DFT results

Be2B6ON6 (R-3m), no spin by r²SCAN => modulus of elasticity in shear 210 GPa, E 515 GPa
ReOs6 (P6_3/m) by r²SCAN => density ρ 22.35 g/cm^3, energy relative to the most stable decomposition products 5 meV atom⁻¹, cohesive energy per atom 8.08 eV atom⁻¹, density of states at the Fermi level 0.55 per eV per atom
Ba8Mn2O9 (P-3m1) by r²SCAN => formation enthalpy -2.5 eV atom⁻¹
U4Ga13 (Im-3m) by GGA-PBE => formation enthalpy -0.2 eV atom⁻¹
Rb2HfSe3 (Cmcm), no spin by GGA-PBE => formation enthalpy -1.4 eV atom⁻¹
K2PtC2 (P-3m1) by r2SCAN+rVV10 => modulus of elasticity in shear 20 GPa, E 53 GPa
Ga2HfTe4 (P3m1) by r2SCAN+D4 => density ρ 6.26 g/cm^3, energy relative to the most stable decomposition products 7 meV atom⁻¹
Ra4SrUO8 (C2/m) by r²SCAN => atomic volume 20 Å³/atom
ilmenite-type ZnSiO3 by r²SCAN => modulus of elasticity in shear 76.9 GPa, E 206 GPa
Fe2O3 (C2) by r2SCAN+U => largest atomic magnetic moment 3.91 μ_B, magnetization 0.53 T, min(E_non-FM) − EFM -241.2 meV per magnetic atom; vs experiment: Fe2O3 (hematite, R-3c): ordered moment 4.9 μB (for Fe, bulk); Fe2O3 (maghemite): saturation magnetisation 0.54 T
NiSnO3 (R-3) by r2SCAN+U => calculated band-gap energy 2.4 eV
AcCdInO4 (P21/c) by r²SCAN => atomic volume 14 Å³/atom
K3Ag3Sb2 (R-3m) by r²SCAN => net magnetic moment μ 0.0 Bohr magnetons per atom
KSbB2O6 (Cc) by r²SCAN => atomic volume 12 Å³/atom; vs experiment: volume 12.15 Å³/atom (293 K, diffraction)
CuMg(OH)2F2 (Fdd2) by r2SCAN+rVV10 => largest atomic magnetic moment 0.66 μ_B, magnetization 0.00 T, min(E_non-FM) − EFM -13.2 meV per magnetic atom
RbPbBr3 (R-3) by HSE06 => calculated band-gap energy 4.2 eV
Y4Cu7Be2Si7 (P4mm) by GGA-PBE => modulus of elasticity in shear 63 GPa, E 159 GPa
LiRuGe (Cmcm) by derived from the RPA on formation and cohesion (on PBEsol's orbitals) => RPA-calculated energy of formation per atom of lithium -0.88 eV
Na2BeCl4 (Fd-3m) by GGA-PBE => density ρ 2.12 g/cm^3, energy relative to the most stable decomposition products 74 meV atom⁻¹, cohesive energy per atom 3.29 eV atom⁻¹
TaV4N5 (P-6m2) by r²SCAN => density ρ 8.39 g/cm^3, energy relative to the most stable decomposition products 51 meV atom⁻¹, cohesive energy per atom 6.36 eV atom⁻¹, density of states at the Fermi level 0.09 per eV per atom
KBrF6 (Fm-3m) by PBE0 => calculated Eg^dir 6.23 eV, density ρ 2.07 g/cm^3, energy relative to the most stable decomposition products -22 meV atom⁻¹
RbLu2ScO5 (R3m) by G0W0 from r2SCAN (with r2SCAN's spin-orbit coupling added) => calculated minimum direct band gap (G0W0+SOC) 5.64 eV, calculated difference between the direct and fundamental band gaps (G0W0+SOC) 0.11 eV
ScInO3 (R3c) by r²SCAN => atomic volume 12 Å³/atom
Rb3Fe2Cl9 (P-3m1) by r2SCAN+U => largest atomic magnetic moment 3.97 μ_B, magnetization 0.00 T, min(E_non-FM) − EFM -71 meV per magnetic atom